Formula & Symmetry & System & Functional & Longitudinal speed of sound in a polycrystal [km/s] & Transverse speed of sound in a polycrystal [km/s] & Elastic Debye temperature [K] & expt. \\
\hline
zinc-blende boron phosphide & F$\bar{4}$3m, cubic & under uniaxial strain of +1.5% in the [111] direction & PBEsol & 11.26 & 7.364 & 1059 & unstrained BP (F-43m): Debye temperature 985 K \\
niobium iron antimonide half-Heusler & - & under an applied pressure of 6 GPa & PET-OMAD-S (machine-learned potential) & 5.833 & 2.976 & 390.1 & NbFeSb (F-43m) at ambient pressure: Debye temperature 375 K (polycrystal, calorimetric, C/T vs T² fit below 11 K) \\
Zr2N2S & P-3m1 & +1% biaxial strain in the (0001) plane & PBEsol & 6.953 & 3.844 & 523.9 & - \\
bcc tantalum metal & - & under an applied pressure of 16 GPa & PET-OMAD-S (machine-learned potential) & 3.911 & 1.377 & 183.6 & Ta (Im-3m) at ambient pressure: longitudinal speed of sound 4.16 km/s (300 K, Hill average of single-crystal elastic constants), transverse speed of sound 2.07 km/s (ultrasonic); Ta (bcc, Im-3m) at ambient pressure: Debye temperature 245 K (calorimetric, approximate) \\
sylvite (potassium chloride) & - & - & PBEsol & 3.990 & 2.224 & 237.0 & longitudinal speed of sound 3.945 km/s (rock salt, 295 K, Hill average from single-crystal elastic constants, ultrasonic pulse), transverse speed of sound 2.178 km/s (NaCl structure, polycrystal, derived from elastic constants and density, VRH average), Debye temperature 230 K (approximate) \\
In4Sb3P & P-43m & - & PBEsol & 3.742 & 2.015 & 210.6 & - \\
rock-salt sodium bromide & Fm$\bar{3}$m, cubic & - & PBE & 3.329 & 1.905 & 208.8 & longitudinal speed of sound 3.284 km/s (298 K), transverse speed of sound 1.912 km/s (rock salt, 300 K, Hill average of single-crystal elastic constants, ultrasonic pulse), Debye temperature 225 K (from elastic constants at 4.2 K) \\
zinc-blende aluminium phosphide & - & under uniaxial strain of +1% in the [111] direction & PBEsol & 7.904 & 4.436 & 536.5 & unstrained AlP (F-43m): Debye temperature 687 K (300 K) \\
cubic ordered AlSb$_{0.75}$P$_{0.25}$ & P$\bar{4}$3m, cubic & - & PBE & 5.104 & 2.917 & 319.2 & - \\
B2 RhAl & Pm-3m & at 3 GPa & PET-OMAD-S (machine-learned potential) & 6.410 & 3.539 & 500.7 & - \\
cubic calcium hexaboride (CaB$_6$) & Pm$\bar{3}$m, cubic & - & PET-OMAD-S (machine-learned potential) & 9.843 & 5.449 & 837.5 & Debye temperature 700 K (diffraction, x-ray) \\
rock-salt titanium monocarbide & Fm$\bar{3}$m, cubic & under an applied pressure of 3 GPa & PET-OMAD-S (machine-learned potential) & 9.921 & 5.549 & 859.6 & TiC (Fm-3m) at ambient pressure: longitudinal speed of sound 10.09 km/s (ceramic, 96% dense, pulse-echo ultrasonic), transverse speed of sound 6.1 km/s (ceramic, 96% dense, pulse-echo ultrasonic), Debye temperature 916 K (single crystal) \\
ScInN2 & R-3m & +5.4% shear strain between [0001] and [1-100] & PBEsol & 7.184 & 4.083 & 593.5 & - \\
rock-salt zirconium monocarbide & Fm$\bar{3}$m, cubic & under an applied pressure of 1.5 GPa & PET-OMAD-S (machine-learned potential) & 7.850 & 4.568 & 647.8 & ZrC (Fm-3m) at ambient pressure: longitudinal speed of sound 8.24 km/s (298 K); ZrC (NaCl type, Fm-3m) at ambient pressure: Debye temperature 690 K (from elastic constants) \\
rhombohedral NaNCO & R3m, rhombohedral & +2% (11$\bar{2}$0) biaxial strain & PBEsol & 4.223 & 2.066 & 282.6 & - \\
zinc-blende aluminum arsenide & F$\bar{4}$3m, cubic & under uniaxial strain of +1% in the [111] direction & PBEsol & 5.783 & 3.280 & 382.0 & unstrained AlAs (F-43m): longitudinal speed of sound 5.7 km/s (approximate, derived from GaAs/AlAs superlattice line frequencies with elastic model, along growth axis, Raman folded acoustic phonons); unstrained AlAs (cubic, F-43m): Debye temperature 417 K (300 K) \\